Calculated properties

GeSi₄C₅ (Cm, monoclinic), at 8 gigapascals; DFT-PBE; lattice parameter a: 10.27 Å; unit cell dimension b: 3.097 Å; c-axis length: 7.585 Å; mass density: 3.877 g/cc; ⟨d_NN⟩: 1.881 Å; shortest center-to-vertex distance in the Si coordination polyhedron: 1.865 Å
MgAgAs-type TiPtGe; DFT-PBEsol; lattice parameter a: 5.915 Å; mass density: 10.13 g/cc; ⟨d_NN⟩: 2.561 Å; vs lab value: a = 5.935 Å (powder, diffraction)
SnSi3C2Ge2 (Cm), +2% uniaxial strain along [100]; DFT-PBE; lattice parameter a: 12.25 Å; unit cell dimension b: 3.616 Å; c-axis length: 6.339 Å; mass density: 4.460 g/cc; ⟨d_NN⟩: 2.094 Å; shortest center-to-vertex distance in the Si coordination polyhedron: 1.888 Å
AuBi3 (P4/mmm); DFT-PBEsol; lattice parameter a: 3.153 Å; c-axis length: 12.12 Å; mass density: 11.35 g/cc; ⟨d_NN⟩: 2.857 Å; shortest center-to-vertex distance in the Bi coordination polyhedron: 2.758 Å; maximum first-shell bond length around bismuth: 3.303 Å